Calculations on O₇Sc₂Ti₂ in C2/m with r2SCAN+U+rVV10 yield a bulk modulus of 146 GPa.
Calculations on LaTe₂Tl in R-3m with r2SCAN+rVV10 yield a volume of 37 Å³ per atom.
With HSE06 hybrid DFT, we obtain for Sr3GeO in Pnma a complexity factor of the holes in HSE06 of 1.4, a hole mass in HSE06, in the lightest direction of 0.27 mₑ, a hole mass in HSE06, in the heaviest direction of 0.34 mₑ, a least vertical distance from the holes' band to the next, near its edge, in HSE06 of 0.02 eV, an assured complexity factor of the holes in HSE06 of 1.4 and an assured density-of-states mass of the holes in HSE06 of 0.38 mₑ.
With HSE06 hybrid DFT, we obtain for B₃InO₆ in Ibam a calculated band gap of 4.3 eV.
With r2SCAN meta-GGA, we obtain for GaAlSb2 in P-4m2 a lattice thermal conductivity in its best direction at 300 K by the Boltzmann equation in r2SCAN of 45.14 W/(m K) and a rise in the lattice thermal conductivity in r2SCAN at 300 K with one isotope of each element of 2.14 %.
Calculations on Al₂ErO₆Y in Pmc2₁ (temperature: 300, mass of: Y, mass: 167.3) with Boltzmann equation in r2SCAN, with Y's mass set to 167.3 yield a mean lattice thermal conductivity at 300 K by the Boltzmann equation in r2SCAN, with one element's mass changed of 11.00 W/(m K), a lattice thermal conductivity in its best direction at 300 K by the Boltzmann equation in r2SCAN, with one element's mass changed of 12.07 W/(m K), a lattice thermal conductivity in its worst direction at 300 K by the Boltzmann equation in r2SCAN, with one element's mass changed of 9.47 W/(m K), a ratio of the best direction's lattice thermal conductivity to the worst's at 300 K by the Boltzmann equation in r2SCAN, with one element's mass changed of 1.27, a mean lattice thermal conductivity with one isotope of each element at 300 K by the Boltzmann equation in r2SCAN, with one element's mass changed of 11.06 W/(m K) and a mean width of the phonons, as a share of their frequency, at 300 K by the Boltzmann equation in r2SCAN, with one element's mass changed of 1.53 %.
With r2SCANh, we obtain for brownmillerite-type In₂O₅Sr₂ a volume of 15 Å³ per atom. Experimentally, it has a volume of 15.46 Å³/atom (diffraction).
With HSE06 hybrid DFT, we obtain for Sc2TeS2 in Immm a volume of 25 Å³ per atom.
Calculations on the Ga₃PtSc₄(321) surface in Im-3m with r2SCAN meta-GGA yield a surface energy of 1.2 J/m².
With Boltzmann equation in r2SCAN, we obtain for AgCd₂GaO₄ in I-42m a share of the lattice thermal conductivity that is tunnelling between modes at 300 K by the Boltzmann equation in r2SCAN of 18.00 % and a mean width of the phonons, as a share of their frequency, at 300 K by the Boltzmann equation in r2SCAN of 6.70 %.
Calculations on Cs2NaBiCl6 in Fm-3m with r2SCAN+rVV10, averaged at 300 K yield a mean hole mass of 2.81 mₑ.
Calculations on Sc2S in P4/nmm with r2SCAN meta-GGA yield a density of 3.28 g/cm³, an energy above competing phases of 20 meV/atom, a cohesive energy of 5.05 eV/atom and a states at Fermi level of 0.41 per eV per atom.
Calculations on Hf3C2O in C2/m (wavelength: 633, thickness: 10) with DFT (PBEsol) yield a yellowness b* of 21, a chroma C* of 23, a share of sunlight that a flat surface absorbs of 42 %, a transmittance of daylight through a film 10 nm thick of 55 %, a width of the hyperbolic range of photon energy of 0.00 eV and a contrast of the reflectance between polarisations at 633 nm of 13 points.
With a photodiode's simulation (drift-diffusion, with HSE06's gap and AMSET on r2SCAN's bands), we obtain for O₆Si₂Zr in C2/c a bandwidth-efficiency product of 0.00 GHz and a quantum efficiency at 248 nm of 0.00 %.
Calculations on lanthanum lutetium oxide in Pnma with HSEsol yield a net magnetic moment of 0.0 μB per atom.
With HSE06 hybrid DFT, we obtain for TbBiO3 in R3c a volume of 17 Å³ per atom.